Computed values

crystal & symmetry & case & lab value & functional & remark & result \\
\hline
trigonal ScLaO3 & P3m1, #156 & on the lattice of LaYO3 & unstrained ScLaO3 (Pnma): band gap 6.0 eV (onset of optical conductivity) & HSE06 & - & calculated smallest direct gap 5.032 eV \\
cubic Al2W & Fm-3m, #225 & - & - & GGA-PBE & - & volume per atom 19.0 Å³/atom \\
trigonal Al2GaIn3As6 & P3m1, #156 & - & - & GFN1-xTB (tight binding) & without LO-TO splitting & ω_max(Γ) 346 cm⁻¹ \\
rhombohedral ZrAl2BaO6 & R32, #155 & - & - & r²SCAN & - & calculated VBM–CBM gap 3.51 eV \\
orthorhombic Ti10Ge5Si & Amm2, #38 & - & - & PET-OMAD-S (machine-learned potential) & - & volume per atom 15.6 Å³/atom \\
YNbO4 & P21 & - & - & RPBE & doubtful: it includes the strain energy of another functional's geometry & ΔHf -2.91 eV per atom \\
Co2P & Fm-3m & - & - & GGA-PBE & - & elastic tensor component C44 90.94 GPa; Poisson's ratio (Voigt–Reuss–Hill average) 0.286; longitudinal wave speed cL in a polycrystal 7.226 km s⁻¹; transverse sound velocity vt of the polycrystalline aggregate 3.957 km s⁻¹; θD from elastic constants 581.6 K \\
TiN & - & - & shear modulus 192 GPa (cubic), Young's modulus 440 GPa, C11 631 GPa (cubic), C12 165 GPa (cubic) & r²SCAN & - & density of states within about 0.2 eV of the Fermi energy 0.406 states/eV per atom; avg. Fermi velocity vF 7.320 10⁵ m/s; Hill shear modulus 200.3 GPa; Hill-averaged Young's modulus 490.7 GPa; elastic tensor component C11 616.5 GPa; elastic tensor component C12 137.3 GPa \\
monoclinic Zn5MgO6 & Cm, #8 & +0.8% biaxial strain in the (001) plane & - & vdW-DF-cx & - & volume per atom 12.1 Å³/atom \\
Cu & Fm-3m & - & bulk modulus 138 GPa (293 K) & GGA-PBEsol & - & B0 168 GPa \\
WNb2VO8 & Pm & - & - & HSE06 & - & largest single-site spin moment (m_max) 1.469 Bohr magnetons \\
tetragonal Si2GeSn & P-4m2, #115 & +2% biaxial strain in the (001) plane, other dimensions held & - & revPBE & - & lowest zone-centre optic mode frequency (negative when imaginary) 86.50 cm⁻¹ \\
orthorhombic MoTi & Cmmm, #65 & - & - & optB88-vdW & - & density of states within about 0.2 eV of the Fermi energy 1.161 states/eV per atom; avg. Fermi velocity vF 4.594 10⁵ m/s \\
tetragonal In & I41/amd, #141 & - & In (I4/mmm): volume 26.14 Å³/atom (diffraction) & PET-OMat-S (machine-learned potential) & - & volume per atom 28.6 Å³/atom \\
hexagonal YAgO2 & P63/mmc, #194 & - & - & HSEsol & - & calculated smallest direct gap 4.363 eV \\
B2 NiSi & - & - & NiSi (Pnma): volume 12.09 Å³/atom (diffraction) & MACE-MPA-0 (machine-learned potential) & - & volume per atom 11.1 Å³/atom \\
K3MoF6 & Fm-3m & at 5 GPa & - & GGA-PBE & - & magnetization M 0.30 μB per atom \\
tetragonal Ti2SrBaO6 & P4/mmm, #123 & - & - & PET-OMAD-S (machine-learned potential) & - & volume per atom 12.2 Å³/atom \\
orthorhombic Al6NbTa & Cmmm, #65 & -0.75% biaxial strain in the (010) plane & - & GGA-PBEsol & - & volume per atom 15.4 Å³/atom \\
tetragonal Ti2TaBa3O9 & P4/mmm, #123 & -1% uniaxial strain along [110] & - & MACE-MPA-0 (machine-learned potential) & - & volume per atom 13.6 Å³/atom \\
tetragonal PbSi2C3 & I-4m2, #119 & - & - & GGA-PBEsol & - & volume per atom 12.5 Å³/atom \\
trigonal InAl2N3 & P-3m1, #164 & +2% biaxial strain in the (0001) plane & - & GW (G₀W₀@PBE) & - & calculated smallest direct gap 3.216 eV \\
In3AlN4 & R3m & -3% biaxial strain in the (10-10) plane & - & PBE+D3(BJ) & - & calculated VBM–CBM gap 0.18 eV \\
cubic BiCuRhLi & F-43m, #216 & - & - & MACE-MPA-0 (machine-learned potential) & - & volume per atom 16.3 Å³/atom \\
cubic SnTl2Cl6 & Fm-3m, #225 & - & a = 9.99 Å (K2PtCl6 type (J1_1)) & r²SCAN & - & a 10.02 Å; density ρ 4.886 g/cm^3; average nearest-neighbor distance 2.688 Å; shortest Cl–X distance (X in the first shell) 2.444 Å; longest Cl–X distance (X = first-shell neighbor) 2.444 Å \\
rhombohedral Ti2CSi & R-3m, #166 & +1.6% biaxial strain in the (0001) plane & - & GGA-PBEsol & - & out-of-plane strain normal to (0001) -1.073 % \\
trigonal TaCr3CN3 & P3m1, #156 & - & - & PET-OMat-S (machine-learned potential) & - & ΔHf -0.48 eV per atom \\
hexagonal MoWS4 & P-6m2, #187 & -1% biaxial strain in the (0001) plane & unstrained MoWS4 (alloy, P63/mmc): band gap 1.4 eV (photoluminescence at ambient conditions) & HSE06 & - & calculated VBM–CBM gap 1.35 eV \\
MoCo2Al & P4/mmm & - & - & LDA & doubtful: it includes the strain energy of another functional's geometry & ΔHf -0.34 eV per atom \\
monoclinic SnGe3Si2N8 & Pm, #6 & +4.5% shear strain between [001] and [010] & - & GGA-PBE & - & calculated VBM–CBM gap 2.40 eV \\
trigonal HgZnSeTe & P3m1, #156 & - & - & PET-OMat-S (machine-learned potential) & - & B0 41 GPa \\
orthorhombic NiGe & - & -2.25% uniaxial strain along [100], other dimensions held & - & r²SCAN & - & calculated VBM–CBM gap 0.00 eV \\